Ga$_2$Co$_3$B$_3$ (space group Cmcm, orthorhombic)
functional: DFT-r2SCAN
cell volume per atom: 10.1 Å³/atom

NbSr$_3$LiO$_6$ (space group R$\bar{3}$c, rhombohedral)
functional: DFT-PBEsol
cell volume per atom: 13.8 Å³/atom

Ni$_{24}$Zn$_5$LiO$_{30}$ (space group C2/m, monoclinic)
functional: r2SCAN+U
cell volume per atom: 9.2 Å³/atom

Sc$_6$BaSe$_9$ (space group P$\bar{3}$1m, trigonal)
functional: DFT-r2SCAN
cell volume per atom: 26.6 Å³/atom

RbCuHfS3 (space group Cmcm)
functional: DFT-r2SCAN
cell volume per atom: 22.4 Å³/atom

PbFCl-type LaSF
functional: DFT-r2SCAN
cell volume per atom: 19.1 Å³/atom
expt.: volume 19.09 Å³/atom (diffraction)

LiSc12(NH)(NH2)5F30 (space group P1)
functional: DFT-r2SCAN
cell volume per atom: 12.0 Å³/atom

AlNaO$_2$ (space group Cm, monoclinic)
functional: DFT-r2SCAN
cell volume per atom: 12.3 Å³/atom

Ga$_3$Hf$_6$Ge$_6$SiTe$_2$ (space group Imm2, orthorhombic)
functional: r2SCAN+rVV10
cell volume per atom: 18.9 Å³/atom

Ca$_{36}$N$_{11}$HTe$_{18}$ (space group C2, monoclinic)
functional: HSEsol
cell volume per atom: 24.3 Å³/atom

KAg3Ge4Si3S12 (space group P-43n)
functional: r2SCAN+rVV10
cell volume per atom: 22.2 Å³/atom

IrTc$_3$Y$_2$ (space group P6$_3$/mmc, hexagonal)
functional: DFT-PBEsol
cell volume per atom: 17.7 Å³/atom